Simulation summary

Crystal; Symmetry; System; Method; Remark; Result; experimental value
BaNiC2O6; R-3m; -; PBEsol+SOC; not the ground state; "largest on-site spin moment 1.631 μ_B; maximum on-site orbital magnetic moment (absolute value) 0.182 μ_B"; -
Sr2CuGe; R3m, #160; -; r²SCAN; doubtful: differences from other cells or methods may come from unequal k-meshes, smearings or other settings; elastic stiffness c44 3.72 GPa; -
HgSnSeTe; P63mc; -; HSE; -; "calculated lowest direct band-gap energy E_dir 0.712 eV; median optical transition energy E_med 3.311 eV"; -
Ba3La3YO9; R3, #146; -; SCAN+rVV10; doubtful: it includes the strain energy of another functional's geometry; ΔEf -3.45 eV per atom; -
Hf3ZrC3N; Amm2, #38; -; PET-MAD-S 1.6 (machine-learned potential); -; frequency of the lowest Γ-point optical mode (negative values denote imaginary frequencies) 106.6 1/cm; -
TiWS3Se; R3m, #160; -; r2SCAN+D3(BJ); -; V/N 19.0 Å^3/atom; -
Mn3AsCl2Br; Pm; -1.5% biaxial strain in the (010) plane; PBEsol+DMFT; -; calculated energy gap 1.35 eV; -
HgCu7; Fm-3m, #225; -; r²SCAN; -; ΔEf 0.11 eV per atom; -
Ru2Ge3; R-3c, #167; +1% biaxial strain in the (10-10) plane; GLLB-SC; -; calculated energy gap 0.24 eV; unstrained Ru2Ge3 (tetragonal high-temperature phase, P-4c2): band gap 0.34 eV (high-temperature phase, gap derived from resistivity, resistivity vs temperature)
TiSHCl; R3m, #160; -; HSE06+D3; -; "calculated lowest direct band-gap energy E_dir 2.341 eV; hole eff. mass (directional harmonic avg.) 0.928 mₑ"; -
Au6NiBi; P4/mmm; on the lattice of Pd6NiBi; AM05; -; calculated energy gap 0.00 eV; -
ordered In0.5Ga0.5Sb0.75As0.25; Pm, #6; -; GGA-PBEsol; -; V/N 30.0 Å^3/atom; -
PdTe2Br6; P-1; at 2 GPa; rVV10; -; calculated energy gap 0.55 eV; -
MgPb3S3Se; R3m, #160; -; WC; -; calculated lowest direct band-gap energy E_dir 0.684 eV; -
C7H9NO6S; P-1, #2; at 1.5 GPa; SevenNet-l3i5+D3(BJ) (machine-learned potential); -; frequency of the lowest Γ-point optical mode (negative values denote imaginary frequencies) 57.73 1/cm; -
Li2TiF6; P42/mnm; at 3 GPa; GGA-PBEsol; without LO-TO splitting; highest-frequency Γ mode without LO–TO splitting 715 1/cm; -
Sr3Y2MoO9; P-3m1; on the lattice of Ba3Y2MoO9; evGW0@r2SCAN; -; calculated energy gap 3.82 eV; -
Mg2BeCd3Te6; P3m1, #156; -0.5% biaxial strain in the (0001) plane; r²SCAN; -; calculated energy gap 1.62 eV; -
ordered Mg0.5Hg0.5PbAs2; I-4, #82; -; r²SCAN; -; ΔEf -0.10 eV per atom; -
selenium(VI) oxide (SeO3); Cmcm, #63; at 2 GPa; LDA; doubtful: it relaxed to a cell whose proportions differ from the given one's by over 8%; V/N 14.4 Å^3/atom; SeO3 (P-421c) at ambient pressure: volume 15.32 Å³/atom (diffraction)
RbZn4As3; P4/mmm; +0.5% biaxial strain in the (001) plane; MACE-MPA-0 (machine-learned potential); -; frequency of the lowest Γ-point optical mode (negative values denote imaginary frequencies) 40.63 1/cm; -
Al4NP2As; Pmm2; -; AFQMC; -; atomization energy per atom 4.368 eV per atom; -
MnRh2Pb4; P4/mmm, #123; -; r²SCAN; not the ground state; magnetic moment 0.00 Bohr magnetons per atom; -
LaFeSe3; Pnma, #62; spins alternating (110) planes; GGA-PBEsol; -; calculated energy gap 0.00 eV; -